Computed values

crystal  space group  system  functional  theoretical E_gap [eV]  measured
Co₇Rh  P6̄m2, hexagonal  biaxially strained by +2.4% in the (112̄0) plane  HSE06  0.00  -
BiAl₂Rb₂AsH₂  Pm, monoclinic  -2.4% [010] uniaxial strain  N12-SX  2.05  -
Ru₂BaSb₂  I4/mmm, tetragonal  -  HSE06  0.00  -
Ag₃Ca₂BaO₆  C2/m, monoclinic  -  HISS+SOC  0.00  -
In₃WV₄  P4/mmm, tetragonal  -  PBEsol+DMFT  0.00  -
C4H12F4O2S2Sn2  P-1  at 1.5 GPa  HSE06+D3(BJ)  5.04  -
Au₂Mo₃  I4/mmm, tetragonal  -  HISS+SOC  0.00  -
Au4MnS4  I-42m  -  PBEsol+DMFT  0.00  -
ZnHgV2O7  C2  C2 order with 100% unlike pairs  HSE06  3.44  -
HfO2  Pa-3  on the lattice of PtO2  M06-SX  6.37  unstrained HfO2 (phase not stated): band gap 5.8 eV
Ni₂GeSi  P2₁/m, monoclinic  biaxially strained by -2% in the (001) plane  r²SCAN  0.00  -
HgMgTe₂  Pmn2₁, orthorhombic  -0.75% [010] uniaxial strain  PBEsol+D3  0.70  -
Hf5Pt3  P-4m2  -  WC  0.00  -
ZnMg5Se4Te2  P3m1  -  LC-ωPBE  6.48  -
AlB₄NAs₄  R3m, rhombohedral  under an applied pressure of 5 GPa  HSE06  0.00  -
TaLi₃O₄  Pmn2₁, orthorhombic  under an applied pressure of 7.5 GPa  HSE06  5.49  TaLi3O4 (alloy, Fm-3m) at ambient pressure: band gap 4.65 eV
Pt7Pb  Fm-3m  +2% biaxial strain in the (110) plane  MS-B86bl  0.00  -
CO₂  P4₂/mnm, tetragonal  under an applied pressure of 1 GPa  MGGAC  7.84  -
PbAg₂SiO₄  I4̄, tetragonal  -  rMGGAC  1.93  -
Ga2F3  C2/m  -  PBEsol0  3.83  -
ZrRhGa  P-6m2  -  vdW-DF-cx  0.00  -
In₃MgIr  Pm3̄m, cubic  -  HSE06  0.00  -
CoTi₂Ge₂  C2/m, monoclinic  under an applied pressure of 15 GPa  r²SCAN  0.00  -
CdN4H8Cl2  C2/m  -  DD-r2SCANH  7.56  -
GaBN2  Aem2  -  GW (G0W0@PBE)  3.88  -
Pd5Ni2Sb  I4/mmm  -  HSE06  0.00  -
ScGaBr6  Fm-3m  -  DD-r2SCANH  2.14  -
Cs2PtBi2  Cmcm  -  HSE06  0.96  -
La6MoO12  R-3  -  LDA  2.58  -
B2PAs  R3m  -2.4% biaxial strain in the (10-10) plane  GW (G0W0@PBEsol)  1.41  -
In₂Ca₃O₆  I4/mmm, tetragonal  under an applied pressure of 3 GPa  HSE06  2.41  -
HgCu₂Sc₃  P4/mmm, tetragonal  -  HSE12s  0.00  -